First-principles data

| compound | space group | method | lattice constant a [Å] | lattice constant c [Å] | density [g/cm³] | mean distance to the nearest neighbour [Å] | experiment |
|---|---|---|---|---|---|---|---|
| Na3AuS2 | R-3c | r2SCAN | 7.593 | 16.68 | 3.947 | 2.578 | a = 7.623, c = 16.672 Å (diffraction) |